DFT results

According to HSE06, AgCuGa (space group Cc) (remark: doubtful: it includes the strain energy of another functional's geometry) has a formation energy from the elements of -0.02 eV per atom.
According to HSE06, Sr2PtTeO6 (space group C2/m) has a calculated min. direct gap of 3.303 eV.
According to r2SCAN, LaTi2CoPd (space group I4mm) has a formation energy from the elements of -0.32 eV per atom.
According to optB88-vdW, CaAl2Se4 (space group I422) (remark: doubtful) has a hole effective mass mh* harmonically averaged over directions of 0.989 m_e.
At the PBEsol level, C40 chromium disilicide (space group P6222) (+3% axial strain in the [11-20] direction) shows a volume of 11.8 Å3/atom. When unstrained CrSi2 (P6422) is measured, the volume is 12.02 Å³/atom (diffraction).
According to PBEsol, LiZrSe2 (space group P-3m1) (-0.75% axial strain in the [0001] direction) has a volume of 19.3 Å3/atom.
At the PBEsol+DMFT level, infinite-layer SrCuO2 (space group P4/mmm) (+2.4% axial strain in the [110] direction) shows a max. long-lived d moment (PM state) of 0.134 Bohr magnetons, a largest instantaneous d-shell magnetic moment of 0.734 Bohr magnetons and a mass enhancement m*/m of 1.469.
According to PBEsol+DMFT, PdAgO2 (space group Pmmm) (biaxially strained by -1% in the (001) plane) has a max. long-lived d moment (PM state) of 0.029 Bohr magnetons, a largest instantaneous d-shell magnetic moment of 0.869 Bohr magnetons and a mass enhancement m*/m of 1.015.
At the SCAN+rVV10 level, CoPdCu2N (space group P4/mmm) (ε_biax = -4.5% in the (001) plane, all other strains zero) (remark: doubtful) shows an electronic DOS in a window of about ±0.2 eV centered on the Fermi energy of 0.575 states/eV per atom and a strain energy per atom of 77.99 meV atom⁻¹.
According to PBEsol, CsAgOsO4 (space group I-4) (remark: doubtful) has a mean electronic dielectric constant ε∞ of 4.202 and a directionally averaged long-wavelength refractive index of 2.050.
At the PBEsol level, NbRh2 (space group Fd-3m) shows a formation energy from the elements of -0.18 eV per atom.
According to rVV10, ZrHf2SSe5 (space group P3m1) has a calculated band gap of 0.40 eV.
At the r2SCAN level, Rb4SSe (space group R-3m) shows a formation energy from the elements of -1.24 eV per atom.
At the HSE06 level, Cu2Si (space group R-3m) shows a formation energy from the elements of 0.05 eV per atom.
At the r2SCAN+SOC level, TaWGe (space group P4/nmm) shows a formation energy from the elements of -0.04 eV per atom.
At the PBEsol level, TiNbMoCu (space group F-43m) shows an electronic DOS in a window of about ±0.2 eV centered on the Fermi energy of 0.995 states/eV per atom and a Fermi-surface average of vF of 3.408 10⁵ m/s.